DFT results

According to DFT-LDA, rock-salt SrTe (remark: without LO-TO splitting) has a highest phonon wavenumber at q = 0 (without LO–TO splitting) of 126 cm-1. At the PET-OMAD-S (machine-learned potential) level, titanium molybdenum carbide (TiMoC) (I-4m2) (remark: without LO-TO splitting) shows a highest phonon wavenumber at q = 0 (without LO–TO splitting) of 742 cm-1. At the SevenNet-l3i5 (machine-learned potential) level, intermetallic NiMo (Pm-3m) (remark: without LO-TO splitting) shows a highest phonon wavenumber at q = 0 (without LO–TO splitting) of 166 cm-1. According to GGA-PBEsol, lead selenide (PbSe$_2$) (P4$_2$/mnm) (remark: without LO-TO splitting) has a highest phonon wavenumber at q = 0 (without LO–TO splitting) of 164 cm-1. According to PET-OMat-S (machine-learned potential), TaVWC2 (R3m) (remark: without LO-TO splitting) has a highest phonon wavenumber at q = 0 (without LO–TO splitting) of 675 cm-1. At the GGA-PBEsol level, fluorite-type AuGa$_2$ (under 2.5 GPa pressure) (remark: without LO-TO splitting) shows a highest phonon wavenumber at q = 0 (without LO–TO splitting) of 159 cm-1. According to GGA-PBEsol, AlB2-type ScB$_2$ (under 1.5 GPa pressure) (remark: without LO-TO splitting) has a highest phonon wavenumber at q = 0 (without LO–TO splitting) of 770 cm-1. According to GGA-PBEsol, aluminum hydride (AlH$_3$) (R-3c) (under 6 GPa pressure) (remark: without LO-TO splitting) has a highest phonon wavenumber at q = 0 (without LO–TO splitting) of 1973 cm-1. At the GGA-PBE level, α-MoB2 (P6/mmm) (at 5 GPa) (remark: without LO-TO splitting) shows a highest phonon wavenumber at q = 0 (without LO–TO splitting) of 843 cm-1. According to GGA-PBE, epsilon-ZrH$_2$ (remark: without LO-TO splitting) has a highest phonon wavenumber at q = 0 (without LO–TO splitting) of 1290 cm-1. According to GGA-PBEsol, hafnium molybdenum nitride (HfMoN) (P3m1) (remark: without LO-TO splitting) has a highest phonon wavenumber at q = 0 (without LO–TO splitting) of 572 cm-1. According to GGA-PBEsol, rhombohedral CdTiO$_3$ (remark: without LO-TO splitting) has a highest phonon wavenumber at q = 0 (without LO–TO splitting) of 676 cm-1. Experimentally, it has a highest zone-centre phonon of 694 cm⁻¹ (powder, Raman spectroscopy).